First-principles data

We ran r²SCAN+rVV10 on pyrite-type PdSe₂ (started as pyrite) and found that its cell volume per atom is 20 Å^3/atom. Experiment gives PdSe2 (Pbca) a volume of 21.20 Å³/atom (diffraction).